First-principles data

## CsGdS2 (#166), neutral Cs vacancy, 28-atom supercell, referenced to the pure elements
HSE results
remark: doubtful: it includes the strain energy of another functional's geometry
energy of formation: 3.39 eV

## NaPbIrH6 (1 1 0) (#216), slab thickness = 5.2 Å
HSE06+BSE results
binding energy of the first direct exciton: 1.219 eV
lowest bright exciton energy: 2.095 eV

## ε-dititanium nitride (#136)
GGA-PBEsol results
formation energy per atom: -1.49 eV per atom
experimental value: formation enthalpy = -397.4 kJ/mol (handbook value quoted as experimental)

## Hf2TaNbC4 (#139), neutral Hf vacancy, cell size N_atoms = 32
HSE results
density of states within about 0.4 eV of the Fermi energy: 0.202 states/eV per atom

## MgZnGa4O8 (R3m), Cd substituting for Ga (4-fold site), 1 in 16
r²SCAN results
cell spin magnetic moment: 1 μB
maximum spin magnetic moment on a single atom: 0.060 μB

## Au8Sn (I4/mmm)
r²SCAN results
density of states within about 0.4 eV of the Fermi energy: 0.304 states/eV per atom

## V2MoRu (#123), neutral vanadium-on-Ru antisite defect, cell size N_atoms = 32
vdW-DF2 results
density of states within about 0.4 eV of the Fermi energy: 0.693 states/eV per atom

## cadmium pyrophosphate (#2), neutral Li interstitial, 44-atom supercell, referenced to the pure elements
GGA-PBEsol results
energy of formation: -0.61 eV

## Mg6RhAg (#139)
PET-OMat-S (machine-learned potential) results
Voigt–Reuss–Hill shear modulus: 26.09 GPa
VRH Young's modulus: 66.91 GPa
c11: 98.86 GPa
c12: 19.88 GPa
c13: 44.17 GPa
c33: 54.86 GPa

## ScNbSi (1 0 0) (#129), slab thickness = 9.6 Å
r²SCAN results
WF: 3.73 eV

## TiAu3Zn2 (#123), Mg-on-Zn substitution, substitution level 1/8
LDA results
remark: doubtful
cell spin magnetic moment: 2.553 μB

## Sb4STe5 (Cm), sheet, 1 layer
r2SCAN+D4 results
calculated E_g (direct): 0.980 eV